La3IrO7 in Cmcm; r²SCAN+rVV10; volume per atom 14 Å³ per atom
Nb3S4 in P63/m; r2SCAN; E_form -1.3 eV atom⁻¹
BaSi2S5 in I-42d, #122; r2SCAN; ρ_calc 2.90 g/cm³; signed distance to the hull of all other phases (positive above) -28 meV/atom; crystal binding energy relative to isolated atoms 4.55 eV atom⁻¹
RbNbWO6 in Ima2; G₀W₀@r²SCAN; smallest direct energy gap from single-shot GW with r²SCAN orbitals and eigenvalues 4.64 eV; difference between the direct and fundamental band gaps (G0W0 from r2SCAN) 0.17 eV
CsAs4O6Cl in R3m, #160; DD-r²SCANH with spin-orbit coupling; Eg^dir − Eg (DD-r2SCANH) 0.25 eV
Cs2Os2O9 in P1, #1; r2SCAN; E_form -1.3 eV atom⁻¹
NaLiO in P4/nmm, #129; HSE06; calculated band gap 5.2 eV
Be4B in P4/nmm; r2SCAN; volume per atom 8 Å³ per atom [experimental value: volume 8.00 Å³/atom (diffraction)]
BaSrO2 in P4/mmm, #123; r2SCAN; volume per atom 19 Å³ per atom
Ca5Mn3Tc8O24 in R3, #146; r2SCAN; max. atomic moment 4.12 μB; magnetization 0.38 T; E(lowest non-FM order) − E(FM) -206.5 meV per magnetic atom
Hf2Ta3Ge3C in P63/mcm, #193; r2SCAN; E_form -0.6 eV atom⁻¹
LuScPtZn in P4/nmm, #129; r2SCAN; ρ_calc 10.48 g/cm³; signed distance to the hull of all other phases (positive above) 14 meV/atom; crystal binding energy relative to isolated atoms 4.76 eV atom⁻¹; density of states at the Fermi level 0.47 per eV per atom
CsTl2F6 in Fm-3m, #225, NM calculation; r2SCAN; calculated band gap 0.0 eV
ZnCl2 in P42/nmc, #137; r2SCAN; ρ_calc 3.02 g/cm³; signed distance to the hull of all other phases (positive above) -746 meV/atom; crystal binding energy relative to isolated atoms 2.74 eV atom⁻¹ [experimental value: density 3.09 g/cm³ (β, calculated from lattice parameters); ZnCl2 (phase not stated): cohesive energy 2.73 eV per atom (heats of formation)]
CrRhO3 in R3c, #161; r²SCAN+rVV10; E_form -1.7 eV atom⁻¹
HfNiSi2 in P4/nmm, #129; r2SCAN; magnetization M 0.0 μ_B/atom
ScRh6Si3P in P-6m2, #187; r2SCAN; ρ_calc 8.39 g/cm³; crystal binding energy relative to isolated atoms 5.89 eV atom⁻¹; density of states at the Fermi level 0.29 per eV per atom
AgHgF4 in I4/mcm, #140; r2SCAN; E_form -1.5 eV atom⁻¹
Mg3O(CO3)2 in P-62m; HSEsol; magnetization M 0.0 μ_B/atom
Cs3AlBrCl5 in F-43m; r2SCAN; volume per atom 36 Å³ per atom
GaSe in P-6m2, #187; HSE06; calculated minimum vertical gap between the valence and conduction bands 1.85 eV [experimental value: smallest direct gap 2.03 eV (ε, single crystal, optical absorption)]
ScCrFeB6 in Pmma, #51; PBE; volume per atom 8 Å³ per atom
MnSO4 in I41/amd, #141; r²SCAN+U; max. atomic moment 4.41 μB; magnetization 0.00 T; E(lowest non-FM order) − E(FM) -3 meV per magnetic atom [experimental value: MnSO4 (Cmcm): ordered moment 4.8 μB (for Mn, 4.2 K, neutron powder diffraction)]
Th2Pa7Co6 in R-3; r2SCAN; ρ_calc 13.56 g/cm³; crystal binding energy relative to isolated atoms 5.77 eV atom⁻¹; density of states at the Fermi level 1.107 per eV per atom